| Crystal | Symmetry | Case | Method | Remark | Maximum zone-center phonon frequency (no LO-TO splitting) [cm-1] | measured |
|---|---|---|---|---|---|---|
| AgGa2Zr | P4/mmm | at a pressure of 1.5 GPa | DFT (r2SCAN) | without LO-TO splitting | 227 | - |
| ordered Cd0.5Hg0.5S0.5Te0.5 | Pmm2 | +0.8% (001) biaxial strain | GAM | without LO-TO splitting | 222 | - |
| La2MgO6Sn | R-3 | uniaxial strain ∥ [0001]: +2.4%, transverse dimensions constant | HISS | without LO-TO splitting | 703 | unstrained La2MgO6Sn (P21/c): highest zone-centre phonon = 668.6 cm⁻¹ (powder, Raman) |
| IrNaS2 | P3m1 | - | DFT (PBEsol) | without LO-TO splitting | 360 | - |
| Pt2S5SeV | P3m1 | - | r²SCAN+D3(BJ) | without LO-TO splitting | 352 | - |
| CsK3Cl4 | Cmmm | +1.5% biaxial strain in the (010) plane | hybrid DFT (HSE06) | without LO-TO splitting | 152 | - |
| RbCuS | P63/mmc | - | hybrid DFT (HSE06) | without LO-TO splitting | 224 | - |
| Nb3Zr5 | P4/mmm | - | PET-OMAD-S (machine-learned potential) | without LO-TO splitting | 179 | - |
| Ag2GaGeSr | I4mm | - | hybrid DFT (HSE06) | without LO-TO splitting | 204 | - |
| half-Heusler MgPtSn | - | - | HSE12 | without LO-TO splitting | 242 | - |
| Ir4PdPt3 | I4/mmm | - | PET-OMat-S (machine-learned potential) | without LO-TO splitting | 213 | - |
| AsPZn | I2_12_12_1 | - | DFT (PBEsol) | without LO-TO splitting | 379 | - |
| STeW | R3m | -1% (0001) biaxial strain | SevenNet-0+D3(BJ) (machine-learned potential) | without LO-TO splitting | 361 | - |
| AlBiSe3 | R3m | - | PET-OMAD-S+D3(BJ) (machine-learned potential) | without LO-TO splitting | 327 | - |
| Al3Pd2PtZr3 | P-62m | - | SevenNet-0 (machine-learned potential) | without LO-TO splitting | 295 | - |
| GaAlAs2 | P21/m | - | DFT (r2SCAN) | without LO-TO splitting | 361 | - |
| CdGeO3 ilmenite | R-3 | - | DFT (PBEsol) | without LO-TO splitting | 672 | - |
| ScInAl2N4 | C2/m | - | hybrid DFT (HSE06) | without LO-TO splitting | 688 | - |
| ordered Mg0.25Hg0.25Zn0.25Cd0.25Te | Cm | -1% (010) biaxial strain | hybrid DFT (HSE06) | without LO-TO splitting | 257 | - |
| ordered Cs0.5Rb0.5TlHgS2 | P2 | -0.5% (001) biaxial strain | DFT (PBEsol) | without LO-TO splitting | 353 | - |
| ordered In0.6Ga0.4P0.4Sb0.6 | C2 | -1.6% (010) biaxial strain | DFT (PBEsol) | without LO-TO splitting | 339 | - |
| Al2AsGa2N3 | P3m1 | at a pressure of 5 GPa | DFT (r2SCAN) | without LO-TO splitting | 721 | - |
| tungsten dioxide (WO2) | Fm-3m | (001) in-plane biaxial strain of +1%, no out-of-plane cell relaxation | DFT (r2SCAN) | without LO-TO splitting | 546 | - |
| As3KMg4 | R-3m | at the lattice parameters of KMg4Sb3 | hybrid DFT (HSE06) | without LO-TO splitting | 326 | - |